DFT results

## La4GaPS2 in P2/m
r2SCAN+rVV10 results
remark: metallic, and in good metals electrons carry most of the heat
B/G: 1.82
speed of longitudinal sound waves: 4.74 km/s
transverse wave speed c_T: 2.67 km/s
average sound speed v_avg: 2.97 km/s
Debye temp.: 293 K
κ_min: 0.62 W/(m·K)

## Cs1 K1 O4 Sb2 in C2
HSE06 results
calculated E_gap: 3.4 eV

## Tl4LaNp3O12 in Im-3m
r2SCAN shifted to the HSE06 gap results
direct absorption onset at α = 10 μm⁻¹: 3.10 eV
direct contribution to the absorption coefficient at 589 nm: 0.00 per μm
ideal solar cell efficiency η (thickness L = 0.5 μm, direct absorption): 4.4 %

## Cr1 Ga2 Ir1 Rh4 in P4/mmm
r2SCAN+SOC results
magnetic anisotropy constant K: -0.86 MJ/m³
E_MCA: -0.59 meV per magnetic atom

## Ga1 La2 O6 Sc1 in P2_1/c
r²SCAN results
CBM effective mass: 4.80 m0

## Pd2ZrAl in P63/mmc
r²SCAN results
average Bader charge of Pd: -1.69 e
average Bader charge of Zr: 1.77 e
average Bader charge of Al: 1.61 e

## Ag3 F8 Zr1 in Pm-3m
r²SCAN results
magnetic Curie temperature: 70 K
mean-field ordering temperature: 88 K
Curie-Weiss temperature θ_CW: 88 K
magnon band width: 209 meV

## Ni1 Sc6 Se5 in C2/m
r²SCAN results
real part of the dielectric function at 633 nm: 4.1
imaginary relative permittivity (2nk) at 633 nm: 6.3

## Ce1 F5 Li1 in I4_1/a
r²SCAN results
electron DOS mass m_de: 41 m0
CB effective density of states at 300 K: 6.5e+21 cm^-3
gap to the next-higher conduction band: 0.00 eV
hole mass: 18 m0
m_h* (DOS): 20 m0
valence band effective density of states N_v at 300 K: 2.3e+21 cm^-3

## Ca3 Ge5 in P-62m
r²SCAN results
interband contribution to ε_2 at 0.5 eV: 8.0
interband contribution to ε_2 at 0.75 eV: 20
interband contribution to ε_2 at 1 eV: 15
interband contribution to ε_2 at 1.25 eV: 9.4
interband contribution to ε_2 at 1.5 eV: 11
interband contribution to ε_2 at 2 eV: 23

## Br1 I2 Rh1 in C2/m
r2SCAN+rVV10 shifted to the HSE06 gap results
long-wavelength refractive index: 2.70
high-frequency dielectric constant: 7.31
refractive index n (λ = 589 nm): 3.20
long-wavelength Δn: 0.319
optical birefringence at 589 nm: 0.506
direct absorption onset at α = 1 μm⁻¹: 2.22 eV

## BaTiS3 in Cc
HSE06 results
calculated E_gap: 1.2 eV
experiment: BaTiS3 (hexagonal room-temperature phase, P63cm): band gap 0.3 eV (300 K, scanning tunnelling spectroscopy)